DFT results

crystal & space group & system & method & remark & result & observed \\
\hline
Ga2AlSbAs2 & I-4m2 & - & LDA & without LO-TO splitting & maximum zone-center phonon frequency (no LO-TO splitting) 363 cm^-1 & - \\
epsilon-indium sulfide & - & +3% biaxial strain parallel to (11$\bar{2}$0), zero out-of-plane strain & PBEsol & - & mean NN distance 2.597 Å; minimum first-shell distance around S 2.589 Å; largest S–ligand distance in the first coordination shell 2.757 Å & - \\
trigonal PbMgS$_2$ & P3m1, No. 156 & - & mBJ & - & computed electronic band gap 2.00 eV & - \\
w-boron nitride & - & biaxially strained by +1.5% in the (0001) plane & PBE & - & computed minimum direct energy gap 7.989 eV & BN (hexagonal (layered), P63/mmc): smallest direct gap 6.42 eV (film, 300 K, photocurrent excitation spectroscopy) \\
Cs4MgAs2Cl12 & R-3m & -0.5% biaxial strain in the (10-10) plane & PBEsol & - & volume 28.6 A^3/atom & - \\
1T-platinum disulfide & P$\bar{3}$m1, No. 164 & using the PtSe$_2$ cell parameters & LDA & - & computed electronic band gap 0.17 eV & unstrained PtS2 (P-3m1): band gap 0.95 eV (layer-type structure) \\
V$_5$B$_2$Si T2 phase & - & biaxially strained by +1.6% in the (100) plane & r2SCAN & - & DOS near E$_F$ (about ±0.4 eV) 0.442 states/eV per atom; E$_{strain}$ 9.189 meV/atom; average in-plane stress (σ$_{xx}$ + σ$_{yy}$)/2 (tensile > 0) 8.132 GPa & - \\
rock-salt germanium telluride & - & - & PBE+SOC & - & volume 27.2 A^3/atom & volume 26.81 Å³/atom (diffraction) \\
trigonal Ni$_5$Cu$_3$Al$_4$ & P3m1, No. 156 & pressure: 5 GPa & PBEsol & - & DOS near E$_F$ (about ±0.4 eV) 0.474 states/eV per atom & - \\
monoclinic WCrB$_8$ & C2/m, No. 12 & +3.6% biaxial strain parallel to (001), zero out-of-plane strain & PBE & - & mean NN distance 1.880 Å; minimum first-shell distance around B 1.790 Å; largest B–ligand distance in the first coordination shell 2.361 Å & - \\
HfSnS2Se2 & P3m1 & -3% biaxial strain in the (0001) plane & GLLB-SC & - & computed electronic band gap 0.89 eV & - \\
Mg2ZnO3 & P-3m1 & - & SevenNet-0 (machine-learned potential) & without LO-TO splitting & maximum zone-center phonon frequency (no LO-TO splitting) 594 cm^-1 & - \\
3C-silicon carbide & F$\bar{4}$3m, No. 216 & - & MEAM (force field) & - & energy relative to the R3m phase -3.35 meV/atom & - \\
trigonal ordered In$_{0.5}$Ga$_{0.5}$P & P3m1, No. 156 & - & PET-OMat-S+D3(BJ) (machine-learned potential) & without LO-TO splitting & maximum zone-center phonon frequency (no LO-TO splitting) 366 cm^-1 & In0.5Ga0.5P (alloy, F-43m): highest zone-centre phonon 372 cm⁻¹ (infrared transmission) \\
CoCu9Al2 & P-3m1 & at 2.5 GPa & PBEsol & - & DOS near E$_F$ (about ±0.4 eV) 0.493 states/eV per atom; spin polarisation of the electronic states near the Fermi level -35.15 %; highest spin moment of any atom 1.345 μ_B & - \\
tetragonal SrFe$_2$TiO$_6$ & P4/mmm, No. 123 & - & r2SCAN & - & magnetic moment per atom 0.88 Bohr magnetons per atom & - \\